DFT results

Calculations on Li3AuI4 (Amm2) with DFT-PBEsol yield a CBM effective mass of 0.23 m₀.

Calculations on PbCu2O3 (Cmmm) with HISS yield a mean density of states in a window of roughly ±0.2 eV centred on EF of 0.225 states/eV per atom.

With WC, we obtain for ThCr2Si2-type Rh2BaAs2 (I4/mmm) (uniaxial strain ∥ [001]: -1%) a mean density of states in a window of roughly ±0.2 eV centred on EF of 0.709 states/eV per atom, an E_strain of 0.389 meV atom⁻¹ and a σ (uniaxial, tension positive) of -0.539 GPa.

Calculations on Ba4CuAuSb2 (P4/mmm) (on the lattice of Ba4CuAuAs2) with rSCAN yield a CBM effective mass of 0.17 m₀.

Calculations on trigonal ordered In0.75Ga0.125Al0.125N (P3m1) (+1.2% equibiaxial strain in (0001)) with PET-OMat-S (machine-learned potential) yield a volume of 15 Å^3/atom.

With AM05, we obtain for trigonal PbFe5 (P-3m1) (keeping the Fe5Ge lattice) a total magnetic moment per atom of 1.8 μB per atom.

Calculations on Ag3AuCd2O8 (P-1) with MACE-MPA-0 (machine-learned potential) yield an E_form of -0.5 eV per atom.

With DFT (LDA), we obtain for CdMnSe2 (Cm) a total magnetic moment per atom of 0.0 μB per atom.

Calculations on monoclinic Mo6CoTa2 (C2/m) with DFT-r2SCAN yield a mean density of states in a window of roughly ±0.2 eV centred on EF of 0.701 states/eV per atom, a spin polarization ratio near the Fermi energy of 17.07 % and a highest spin moment of any atom of 1.843 μ_B.

Calculations on C3H5As3O8 (Cmc21) with r2SCAN+D3(BJ) yield a volume of 11 Å^3/atom.

With vdW-DF2, we obtain for tetragonal NbScSr2O6 (P4/mbm) (remark: doubtful: it includes the strain energy of another functional's geometry) an E_form of -3.5 eV per atom.

Calculations on B-Ta2O5 (C2/c) (+1% biaxial strain in the (100) plane) with BEEF-vdW (remark: doubtful) yield a directionally averaged hole effective mass (harmonic mean) of 4.372 m₀.

Calculations on orthorhombic AlCoRuMo (Pmmm) with DFT-PBEsol yield an E_form of -0.2 eV per atom.

Calculations on monoclinic Pt2HfSe6 (C2/m) with optPBE-vdW yield an E_form of -0.7 eV per atom.

Experimentally, unstrained TiO2 (I41/amd) has a volume of 11.36 Å³/atom (diffraction). With PET-OMat-S (machine-learned potential), we obtain for anatase TiO2 (-1% equibiaxial strain in (001)) a volume of 12 Å^3/atom.

Calculations on TaMnNi5Rh (Pmmm) (+0.8% uniaxial strain along [010]) with DFT (LDA) yield a mean density of states in a window of roughly ±0.2 eV centred on EF of 0.804 states/eV per atom, a spin polarization ratio near the Fermi energy of 12.97 % and a highest spin moment of any atom of 3.207 μ_B.

Calculations on SnCl2F (I4/mmm) (at 6 GPa) with GLLB-SC yield a CBM effective mass of 0.27 m₀.

Calculations on rhombohedral SrSiF6 (R-3) with DFT-PBEsol yield a strong-absorption edge at α = 10 × 10⁴ cm⁻¹ of 8.604 eV, a reflectance R at λ = 589 nm of 2.936 %, a refractive index n (λ = 589 nm) of 1.413, a 589 nm extinction coefficient of 0.000, a refractive index n (λ = 193 nm) of 1.499 and a 193 nm extinction coefficient of 0.000.

With HSE12s, we obtain for Pt2Si3 (P63/mmc) (+3% biaxial strain in the (10-10) plane) a mean density of states in a window of roughly ±0.2 eV centred on EF of 0.236 states/eV per atom.

With DFT-HSE06, we obtain for monoclinic CdZnMg4Se6 (C2) a theoretical smallest valence-to-conduction band gap at the same k-point of 1.436 eV and a median photon energy of the optical transitions of 6.085 eV.

Calculations on Sr2BiI (Imma) with DFT-r2SCAN yield a mass per unit volume of 5.238 g/cm^3, an average nearest-neighbour interatomic distance of 3.342 Å, a lattice parameter along the a axis of 9.707 Å, a lattice constant b of 13.85 Å and a c of 9.641 Å.

When ScLaO3 (Pnma) is measured, the band gap is 6.0 eV (onset of optical conductivity). Calculations on cubic ScLaO3 with DFT (LDA) yield a theoretical smallest valence-to-conduction band gap at the same k-point of 2.764 eV.

Calculations on triclinic Te2O3F2 (P-1) (uniaxial strain ∥ [100]: +3.6%) with OFR2 yield a theoretical smallest valence-to-conduction band gap at the same k-point of 3.551 eV.

Calculations on Ge2Ga2S5 (P-3m1) (-1.2% biaxial strain in the (0001) plane) with DFT (LDA) yield a volume of 18 Å^3/atom.

With DFT-PBEsol, we obtain for ErAuAg4 (F-43m) (remark: not the ground state) a total magnetic moment per atom of 0.4 μB per atom.

With mBEEF, we obtain for rhombohedral InScSeTe2 (R-3m) a mean density of states in a window of roughly ±0.2 eV centred on EF of 0.158 states/eV per atom.

Calculations on tetragonal Bi2O2Te (I4/mmm) (+0.8% equibiaxial strain in (100)) with SCAN+rVV10 yield a mean density of states in a window of roughly ±0.2 eV centred on EF of 0.047 states/eV per atom, an E_strain of 0.818 meV atom⁻¹ and a direction-averaged in-plane stress σip (positive for tension) of 0.969 GPa.

With DFT-HSE06, we obtain for AlSiSb (P3m1) (-1.5% biaxial strain in the (11-20) plane) a theoretical E_gap of 0.5 eV.

Calculations on trigonal Pd7Ge2Si2 (P3m1) with vdW-DF-C09 yield a mean density of states in a window of roughly ±0.4 eV centred on EF of 0.322 states/eV per atom.

With MACE-MPA-0 (machine-learned potential), we obtain for tetragonal Ir6CrZr (P4/mmm) a lowest optical-branch frequency at the BZ center (negative for an imaginary mode) of 103.9 cm^-1.

Calculations on Zr3Ti3Sn2Si (P-62m) with DFT-HSE06 yield an E_form of -0.7 eV per atom.

Calculations on triclinic BiPTe2S4 (P1) (pressurized to 2 GPa) with DFT-PBEsol yield a mass per unit volume of 5.289 g/cm^3, an average nearest-neighbour interatomic distance of 2.320 Å, a shortest center-to-vertex distance in the Te coordination polyhedron of 2.446 Å, a d_max from Te to its first coordination shell of 2.799 Å and a relative volume variation of -10.39 %.